Calculated properties

crystal & symmetry & case & method & remark & result & measured \\
\hline
ZrLi₃NaSe₂S₂ & Cmm2 & - & r²SCAN & - & median energy of the optical transitions 6.141 eV & - \\
NbYSe₄ & I4₁/a & at 6 gigapascals & HSE & - & lattice constant a 6.411 Å; lattice constant c 14.04 Å; density 5.729 g/cm³; mean distance to the nearest neighbour 2.466 Å; shortest distance from Nb to its first shell of neighbours 2.386 Å; longest distance from Nb to its first shell of neighbours 2.386 Å & - \\
IrBaRb₂O₄ & P4̄m2 & - & HSE & - & density 6.150 g/cm³; mean distance to the nearest neighbour 2.263 Å; lattice constant a 6.493 Å; lattice constant c 7.231 Å; mean distance from the Rb site to its first shell of neighbours 2.861 Å & - \\
BaMg2LaFe & Imma & Imma order & SCAN+rVV10 & - & density of states within about 0.4 eV of the Fermi level 0.714 states/eV per atom & - \\
CsCl-type lanthanum monoantimonide & - & - & rev-vdW-DF2 & - & density of states within about 0.2 eV of the Fermi level 0.796 states/eV per atom; mean Fermi velocity 3.484 10⁵ m/s & - \\
InGaAl5P7 & R3m & - & r²SCAN & - & formation energy -0.65 eV/atom & - \\
C₁₁H₆ClO₃P & P1̄ & - & PET-MAD-S 1.6+D3(BJ) (machine-learned potential) & - & volume 11.2 Å³/atom & volume 11.48 Å³/atom (143 K, diffraction) \\
MnCo₃Fe₄ & I4/mmm & - & MACE-MPA-0 (machine-learned potential) & - & volume 11.6 Å³/atom & - \\
Fe3Co4Sn & P4/mmm & - & LAK & - & formation energy -0.13 eV/atom & - \\
1T-Sc₂CCl₂ & - & - & MACE-MPA-0+D3(BJ) (machine-learned potential) & - & elastic constant C44 13.05 GPa; Poisson's ratio (Hill average) 0.260 & - \\
Ga₃InBP₅ & R3m & - & MACE-MPA-0 (machine-learned potential) & - & volume 20.1 Å³/atom & - \\
SnMnNa₂Se₄ & I4̄ & uniaxial [001] strain of +2.4% & PBEsol+DMFT & - & largest lasting moment of a d shell in the paramagnet 4.740 μB; largest instantaneous moment of a d shell 4.768 μB & - \\
NiMg₂O₃ & Immm & - & r²SCAN & - & net magnetic moment 0.00 μB/atom & - \\
Mn5FeCo6 & Cmmm & - & mBEEF & - & net magnetic moment 2.16 μB/atom & - \\
VTa₂HfO₈ & C222 & at 12 gigapascals & r²SCAN & - & density of states within about 0.4 eV of the Fermi level 0.231 states/eV per atom; spin polarisation near the Fermi level 78.38 %; largest spin moment on one atom 2.293 μB & - \\
Sn4CSi3 & Amm2 & - & GFN1-xTB (tight binding) & - & volume 23.2 Å³/atom & - \\
SnPtO4 & Cmmm & -1.5% biaxial strain in the (100) plane & GGA-PBEsol & - & volume 11.2 Å³/atom & - \\
CuV₅C₂ & Immm & in the V₅AuC₂ lattice & r2SCAN+SOC & - & calculated band gap 0.00 eV & - \\
AlRu₂Nb & P4/mmm & -1.5% biaxial (100) strain at constant perpendicular cell length & DFT-LDA & - & density of states within about 0.2 eV of the Fermi level 0.310 states/eV per atom; mean Fermi velocity 4.594 10⁵ m/s & - \\
Sn₂MoSe₃Te₃ & P3m1 & - & rev-vdW-DF2 & - & formation energy -0.17 eV/atom & - \\
IrY₄S₃ & Cmmm & - & r²SCAN & - & formation energy -1.93 eV/atom & - \\
NiPt₄Fe₅ & Pmmm & - & MACE-MPA-0 (machine-learned potential) & - & volume 13.6 Å³/atom & - \\
ordered Ge₀.₃₇₅Si₀.₆₂₅ & Pmm2 & - & PET-OMAD-S (machine-learned potential) & - & volume 20.9 Å³/atom & - \\
okayamalite (Ca₂B₂SiO₇) & - & uniaxial [100] strain of -2% & PBE0 & - & calculated band gap 8.50 eV & - \\
C10H6O6 & C2/c & at 1.5 GPa & vdW-DF & - & calculated band gap 2.43 eV & - \\
PtO (platinous oxide) & Fm3̄m & - & GGA-PBEsol & - & volume 11.8 Å³/atom & PtO (P42/mmc): volume 12.34 Å³/atom (diffraction) \\
CaTiF₆ (calcium fluorotitanate) & Fm3̄m & - & GGA-PBEsol & - & volume 17.4 Å³/atom & CaTiF6 (R-3m): volume 16.99 Å³/atom (diffraction) \\
Mg₂Ti₅ & C2/m & uniaxial [010] strain of +1.5% & EAM (force field) & - & energy relative to the unstrained cell 0.542 meV/atom; uniaxial stress, positive in tension 0.628 GPa & - \\
Ti4CoZn3 & P4/mmm & - & GGA-PBEsol & - & formation energy -0.25 eV/atom & - \\
CrTe₂ (chromium ditelluride) & C2/m & collinear up-up-down state & mBEEF & doubtful & energy relative to the parallel start 48.29 meV per Cr atom & - \\
chalcopyrite CdSnAs2 & I-42d & -1.5% biaxial strain in the (110) plane & r²SCAN & doubtful: the gap is so narrow that the bands may be crossed or inverted & calculated smallest direct gap 0.094 eV & unstrained CdSnAs2 (I-42d): band gap 0.22 eV (polycrystal, 98% dense, thermal activation of high-temperature resistivity) \\
Mn₃Ge & Pm3̄n & - & r²SCAN & - & density of states within about 0.2 eV of the Fermi level 0.545 states/eV per atom; spin polarisation near the Fermi level -48.49 %; largest spin moment on one atom 3.733 μB & Mn3Ge (D0_19, P63/mmc): ordered moment 2.4 μB (for Mn, 77 K, composition Mn3.4Ge) \\